Computed values

[GGA-PBEsol] ZnAlAsS in R3m: average electron effective mass = 0.16 mₑ
[r²SCAN] tetragonal Ta-Hg compound Ta8Hg in No. 139: lattice parameter a = 9.745 angstrom, unit cell dimension c = 3.455 angstrom, volumetric mass density = 16.68 g/cc, mean nearest-neighbor separation = 2.843 angstrom
[r²SCAN] monoclinic KTl2TaO4 (potassium thallium tantalum oxide) in No. 8: average electron effective mass = 0.73 mₑ
[PET-OMat-S (machine-learned potential)] In3GaPSb3 in R3m: V/N = 32.3 Å3/atom
[r²SCAN+rVV10] trigonal KPbTlBr6 (potassium lead thallium bromide) in No. 149: V/N = 36.5 Å3/atom
[r²SCAN] hexagonal TiBiTe2 (titanium bismuth telluride) in No. 187: enthalpy of formation = -0.49 eV per atom
[DFT-LDA] tetragonal In-Au-Zn compound In3Au4Zn in No. 123, in the Mg3Au4Zn lattice: density of states within about 0.2 eV of the Fermi energy = 0.319 states/eV per atom
[GGA-PBEsol] zinc-blende HgSe in No. 216, under uniaxial strain of -1.5% in the [111] direction: V/N = 28.9 Å3/atom; vs observed: unstrained HgSe (F-43m): volume 27.98 Å³/atom (diffraction)
[MACE-MPA-0 (machine-learned potential)] trigonal LaNO2Sc2 in No. 164 (remark: without LO-TO splitting): maximum zone-center phonon frequency (no LO-TO splitting) = 481 1/cm
[HSE] rhombohedral ordered Mg0.2Hg0.8S0.8Se0.2 in No. 160, biaxially strained by -0.8% in the (0001) plane: theoretical min. direct gap = 0.774 eV, E_strained − E_unstrained = 1.038 meV atom⁻¹, average of the two in-plane principal stresses (tension taken as positive) = -0.798 GPa
[SevenNet-l3i5 (machine-learned potential)] orthorhombic La-Pt-Zn-Ag compound La2Pt4ZnAg3 in No. 21, biaxially strained by -2% in the (100) plane: lowest optical-branch frequency at the BZ center (negative for an imaginary mode) = 20.87 1/cm
[r²SCAN] ScSbS in P4/nmm: enthalpy of formation = -1.39 eV per atom
[r²SCAN] tetragonal ordered Cd0.25Zn0.75O in No. 115: V/N = 12.9 Å3/atom
[GGA-PBEsol] VNi2Ga in Fm-3m: incompressibility = 206 GPa
[HISS] rhombohedral Fe-Ni-Al compound Fe2Ni2Al in No. 166: net spin moment = 1.49 μ_B/atom
[GGA-PBEsol] tetragonal Rh-Ni-Cu compound Rh2NiCu4 in No. 139: density of states within about 0.2 eV of the Fermi energy = 1.138 states/eV per atom, spin polarisation near the Fermi level = -14.69 %, max. atomic spin moment m_s = 0.292 μB
[GGA-PBEsol] tetragonal ordered Hf0.5Zr0.5NbV2Ge2 in No. 107 (remark: without LO-TO splitting): maximum zone-center phonon frequency (no LO-TO splitting) = 330 1/cm
[HSE] rhombohedral Ti-Mo compound Ti3Mo2 in No. 166, biaxially strained by +1% in the (0001) plane (remark: without LO-TO splitting): maximum zone-center phonon frequency (no LO-TO splitting) = 262 1/cm
[GGA-PBEsol] rhombohedral HgSnCl6 (mercury tin chloride) in No. 148: V/N = 25.0 Å3/atom
[r²SCAN] trigonal Ta2Si (tantalum silicide) in No. 164, biaxially strained by -1% in the (10-10) plane: V/N = 17.4 Å3/atom
[GGA-PBEsol] TiSiTaC3 in Imm2: density of states within about 0.2 eV of the Fermi energy = 0.267 states/eV per atom, polycrystalline shear modulus in the Voigt-Reuss-Hill approximation = 175.6 GPa, aggregate Young's modulus Y (VRH) = 435.8 GPa, free-carrier plasma energy averaged over all directions = 5.309 eV, direction-averaged resistivity scaling figure of merit (ρ_0λ) = 11.63 10⁻¹⁶ Ω m², Poisson's ratio ν_H in the Hill approximation = 0.241
[r²SCAN] cubic Ba2AlTaO6 (barium aluminum tantalum oxide) in No. 225: lowest optical-branch frequency at the BZ center (negative for an imaginary mode) = 140.6 1/cm, average lattice thermal conductivity at room temperature = 8.576 W/mK, average κ_L at room temperature (isotopically pure) = 8.613 W/mK
[PET-MAD-S 1.6 (machine-learned potential)] SnPbGe2Te6 in P312 (remark: doubtful: it includes the strain energy of another functional's geometry): alloy formation enthalpy from the P-31m parent compounds SnGeTe3 and PbGeTe3 = -15.89 meV atom⁻¹
[DFT-LDA] triclinic BaO3Sb in No. 2 (remark: doubtful: it includes the strain energy of another functional's geometry): enthalpy of formation = -2.44 eV per atom
[r²SCAN+SOC] tetragonal La-Zn-In compound La3ZnIn2 in No. 123: theoretical band gap = 0.00 eV
[PET-OMAD-S (machine-learned potential)] AgAlSiSe4 in I-4, -2% uniaxial strain along [001]: E_strained − E_unstrained = 0.926 meV atom⁻¹, stress along the uniaxial loading direction (positive for tension) = -0.612 GPa
[SevenNet-l3i5 (machine-learned potential)] ScIr2Ga in Fm-3m, +2% biaxial strain in the (110) plane (remark: without LO-TO splitting): maximum zone-center phonon frequency (no LO-TO splitting) = 228 1/cm
[SCAN] delafossite AgAlO2 in No. 166, +1.5% biaxial strain in (10-10), no Poisson relaxation: theoretical band gap = 1.63 eV; vs observed: unstrained AgAlO2 (3-layer polytype, R-3m): band gap 3.2 eV (powder, diffuse reflectance)
[mBJ] monoclinic K2HgPbO4 (potassium mercury lead oxide) in No. 10: hole effective mass (harmonic mean over directions) = 1.764 mₑ
[DD-RSH-CAM] orthorhombic AgSSe2SrY in No. 63: theoretical min. direct gap = 3.112 eV
[GGA-PBEsol] NaMg2AlS4 in I-42m, -2.4% biaxial strain in the (100) plane: E_strained − E_unstrained = 5.179 meV atom⁻¹, average of the two in-plane principal stresses (tension taken as positive) = -1.581 GPa
[r²SCAN+D3(BJ)-ATM] CaCu4P2 in R-3m, -0.5% biaxial strain in the (0001) plane: density of states within about 0.2 eV of the Fermi energy = 0.193 states/eV per atom, E_strained − E_unstrained = 0.566 meV atom⁻¹, average of the two in-plane principal stresses (tension taken as positive) = -1.334 GPa